Computed values

BiO₆Pb₂Ta (I4/m, #87) | LDA | calculated lowest direct bandgap 1.709 eV
wurtzite HgTe, input structure: wurtzite (B4) | MACE-MPA-0 (machine-learned potential) | B_0 35 GPa; vs experimental value: HgTe (F-43m): bulk modulus 45.5 GPa
HfO₆Sr₂Ti (Pmm2, #25), biaxially strained by +3% in the (001) plane | r²SCAN (remark: doubtful) | average electron effective mass 1.08 m0
InBi (P4/nmm) | PET-OMat-S (machine-learned potential) | volume per atom 31 A^3/atom; vs experimental value: volume 29.88 Å³/atom (diffraction)
FeScTa₂ (P4/mmm, #123) | LDA | volume per atom 16 A^3/atom
GaIn₃P₄ (P4̄3m, #215), ε = -3% along [110], all other strain components zero | GGA-PBE | strain-induced change in total energy 8.706 meV per atom | σ (uniaxial, tension positive) -3.750 GPa
rock-salt SnTe (Fm3̄m, #225) | PET-MAD-S 1.6 (machine-learned potential) | B_0 38 GPa; vs experimental value: bulk modulus 37.8 GPa (isotropic average of measured elastic constants)
CdGe₂O₇Sn (C2, #5) | LAK (remark: doubtful: it includes the strain energy of another functional's geometry) | E_form -1.8 eV atom⁻¹
CuInTe₂ (R3̄m, #166) | GGA-PBEsol | volumetric mass density 7.518 g/cm^3 | mean nearest-neighbour distance 2.817 Å | unit-cell parameter a 4.049 Å | mean In-site bond distance (CN = 6) 3.034 Å; vs experimental value: CuInTe2 (chalcopyrite, I-42d): density 6.1 g/cm³
L10 PdNi (P4/mmm) | GGA-PBE (remark: doubtful: it includes the strain energy of another functional's geometry) | total energy with respect to the R3̄m-ordered phase -30.76 meV per atom
Al₆As₃P₂Sb (Cm, #8), +1.6% strain applied along the [001] axis | GFN1-xTB (tight binding) | volume per atom 22 A^3/atom
N₂ScY (P4/mmm, #123) | LDA | volume per atom 13 A^3/atom
Sn3GeSi2N8 (Pm), -0.8% biaxial strain in the (010) plane | SevenNet-0 (machine-learned potential) | volume per atom 14 A^3/atom
N₃NbTaV (P3m1, #156), -1.5% strain applied along the [0001] axis | r²SCAN | density of states N(E) averaged over approximately E_F ± 0.2 eV 0.101 states/eV per atom
MoSe₄W, 2D sheet, isotropic in-plane strain of +1% | rSCAN | average electron effective mass 0.40 m0
Co₃F₁₂MnRb₂ (R3̄m, #166) | r²SCAN | magnetic moment per atom 0.3 μ_B/atom
O₄ScTa (Cmc2₁, #36) | SevenNet-0 (machine-learned potential) | lowest Γ-point phonon frequency excluding acoustic modes (imaginary reported as negative) 69.36 cm-1
calcite-type NNaO₃, biaxially strained by -0.75% in the (112̄0) plane | LDA | average electron effective mass 2.45 m0
BiOSeTl (C2/m, #12) | r²SCAN (remark: doubtful: it includes the strain energy of another functional's geometry) | E_form -0.7 eV atom⁻¹
Na2GaAlO4 (P-3m1) | SevenNet-l3i5 (machine-learned potential) | E_form -1.9 eV atom⁻¹
Al₂HfO₆Sr (R32, #155) | GGA-PBEsol (remark: doubtful) | direction-averaged hole mass m_h (harmonic mean) 1.942 m0
Hf₃O₈Sn (I4̄2m, #121) | rVV10+U | average electron effective mass 0.62 m0
Al₆NbTa (C2/m, #12), biaxially strained by +2% in the (001) plane | GGA-PBE | density of states N(E) averaged over approximately E_F ± 0.2 eV 0.151 states/eV per atom | strain-induced change in total energy 10.41 meV per atom | ⟨σ_∥⟩ (tension positive) 5.119 GPa
NbSSe (P6̄m2, #187), -3% strain applied along the [0001] axis | PBE+D3(BJ) | strain-induced change in total energy 4.677 meV per atom | σ (uniaxial, tension positive) -2.597 GPa
BaO₆SnTi₂ (P4/mmm, #123) | r²SCAN (remark: doubtful) | average electron effective mass 0.65 m0
MoSSe, 2D sheet, uniaxial strain of +1.6% in the sheet plane, transverse to the shortest primitive vector | MACE-MPA-0 (machine-learned potential) | strain-induced change in total energy 3.054 meV per atom | uniaxial stress (tension positive) 1.947 N/m
Al₃AsPSb (Cm, #8) | GGA-PBEsol | E_form -0.3 eV atom⁻¹
BiIn₅Sb₄ (I4̄m2, #119) | GGA-PBE | lowest Γ-point phonon frequency excluding acoustic modes (imaginary reported as negative) 26.06 cm-1
Cs6OCl4 (R-3c), -1.6% uniaxial strain along [11-20] | PET-OMAD-S (machine-learned potential) | volume per atom 37 A^3/atom; vs experimental value: unstrained Cs6OCl4 (R-3c): volume 38.18 Å³/atom (diffraction)
Ge₂SSe, 2D sheet | HSE06@PBE | calculated bandgap 1.4 eV
FeMnNiPt (Pmmm, #47), +1.5% strain applied along the [001] axis | GGA-PBEsol | magnetic moment per atom 0.0 μ_B/atom
In3Ga2PAs4 (R3m) | GFN1-xTB (tight binding) | polycrystalline shear modulus in the Voigt-Reuss-Hill approximation 17.00 GPa | VRH-averaged elastic modulus E 46.58 GPa | elastic stiffness coefficient c11 87.88 GPa | elastic stiffness coefficient c12 43.72 GPa | elastic stiffness coefficient c13 41.73 GPa | elastic stiffness coefficient c33 108.3 GPa